Computed values

Task: estimate the G0W0 from r²SCAN result for AlCd2KO4 (I-42m, #121) (start: r²SCAN).
Answer: minimum direct band gap Eg (G0W0 on r2SCAN) 3.57 eV and Eg,dir − Eg (G0W0 on r2SCAN) 0.30 eV

Task: estimate the DFT-r2SCAN result for Ga4ThY (P6/mmm, #191).
Answer: volumetric mass density 7.73 g/cm³, decomposition energy (negative if stable) 5 meV atom⁻¹, cohesive energy 4.32 eV per atom and electronic DOS g(EF) 0.35 per eV per atom

Q: What does r²SCAN, of the electrons alone, at long wavelengths give for MgAs2O6 (P-31m)?
A: The refractive index is 1.857 and the double refraction is 0.204.

Q: What does r²SCAN+rVV10 give for Ti2O5C2N2 (Cm, #8) (remark: without LO-TO splitting)?
A: The highest optical phonon frequency at Γ is 2252 cm⁻¹.

Task: estimate the phonons alone in PBEsol, at 300 K result for Ti2AlN3 (I4/mmm, #139).
Answer: electron λ_mfp(300 K) 6.2 nm

Task: estimate the DFT-r2SCAN result for SnCoSc (Pnma, #62).
Answer: volumetric mass density 6.65 g/cm³, cohesive energy 4.46 eV per atom and electronic DOS g(EF) 0.318 per eV per atom

Task: estimate the DFT-r2SCAN result for TbPo (Fm-3m).
Answer: atomic volume 31.7 Å3/atom
Experimentally, it has a volume of 30.58 Å³/atom (diffraction).

Q: What does DFT-r2SCAN give for Tc2LaSi2 (I4/mmm, #139) (remark: the magnetic order is undecided)?
A: The absolute spin polarisation at the Fermi level is 8 %.

Task: estimate the DFT-PBEsol result for Hf3Mo3GeAs2 (P-62m).
Answer: ΔHf -0.66 eV per atom

Task: estimate the r²SCAN+rVV10 result for AgLaSiS4 (I-4, #82).
Answer: volumetric mass density 4.34 g/cm³, decomposition energy (negative if stable) 28 meV atom⁻¹ and cohesive energy 4.79 eV per atom

Q: What does DFT-r2SCAN give for Sn7Sc2 (Immm, #71)?
A: The volumetric mass density is 6.78 g/cm³, the decomposition energy (negative if stable) is 48 meV atom⁻¹, the cohesive energy is 3.70 eV per atom and the electronic DOS g(EF) is 0.40 per eV per atom.

Task: estimate the DFT-r2SCAN result for SnGaNaO4 (P21/m, #11).
Answer: atomic volume 13.0 Å3/atom

Q: What does Boltzmann equation in PET-MAD, on a structure that the potential relaxed and DFT didn't give for tolovkite (IrSbS) (P213) (temperature: 300)?
A: The average phonon thermal conductivity at 300 K from Boltzmann transport with an ML potential is 23.06 W/(m·K), the lattice thermal conductivity along the most conductive direction at 300 K from the Boltzmann transport equation with a machine-learned potential is 23.06 W/(m·K), the Boltzmann-transport lattice thermal conductivity κl along the poorest-conducting direction at 300 K from a machine-learned force field is 23.06 W/(m·K), the ratio of κL along the most conductive direction to that along the least conductive at 300 K (Boltzmann transport, ML interatomic potential) is 1.00, the isotropic average of κl at 300 K in the absence of isotopic disorder (MLFF-based Boltzmann transport calculation) is 23.43 W/(m·K) and the MLIP-BTE average phonon linewidth normalized by frequency at 300 K is 0.3 %.

Q: What does DFT-r2SCAN give for HgBi2Se2Cl4 (C2/m, #12)?
A: The decomposition energy (negative if stable) is -2 meV atom⁻¹.

Task: estimate the DFT-PBEsol result for RhMg2BaH8 (Pmmm, #47).
Answer: net magnetic moment μ 0.00 μ_B/atom

Q: What does DFT-r2SCAN give for Li4H3 (P4/mmm, #123)?
A: The transparency bandwidth above the lowest plasmon energy is 0.01 eV, the width of the hyperbolic energy window is 0.00 eV, the chroma √(a*² + b*²) is 5, the CIE L* is 43, the a* is -2 and the b* color value (+ yellow, − blue) is -5.

Q: What does DFT-r2SCAN give for MoZrC2 (P63/mmc, #194)?
A: The atomic volume is 11.4 Å3/atom.

Task: estimate the r²SCAN+rVV10 result for CsTlTe2 (I-4m2).
Answer: static relative permittivity 14.2

Q: What does DFT-r2SCAN give for LaRu4Ir4Ga8 (I4/mmm)?
A: The atomic volume is 15.2 Å3/atom.

Q: What does r²SCAN+rVV10 give for Ta2Zn2Mg2O9 (P-3, #147) (no spin)?
A: The ΔHf is -2.75 eV per atom.

Q: What does AMSET in r²SCAN with spin-orbit coupling give for SmLiSe2 (P3m1, #156) (temperature: 300, carriers: holes, doping: 19)?
A: The thermoelectric power from AMSET for 10¹⁹ holes/cm³ at 300 K is 248 uV/K.

Q: What does r²SCAN+rVV10 give for inverse perovskite BaLiF3?
A: The net magnetic moment μ is 0.00 μ_B/atom.

Task: estimate the the Bethe-Salpeter equation (on r²SCAN's bands) result for HgTaO3 (C2/m).
Answer: BSE binding energy of the lowest singlet exciton 0.635 eV, E(first bright exciton) − E(S1) 0.000 meV, total oscillator strength f_tot of the first bright exciton 6.03 per nm³, lowest bright exciton oscillator strength for optimally polarised light 18.1 per nm³ and singlet–triplet energy gap ΔEST 488.2 meV

Task: estimate the DFT-r2SCAN result for Hg4Sb4O5Br6 (P21/c, #14).
Answer: net magnetic moment μ 0.00 μ_B/atom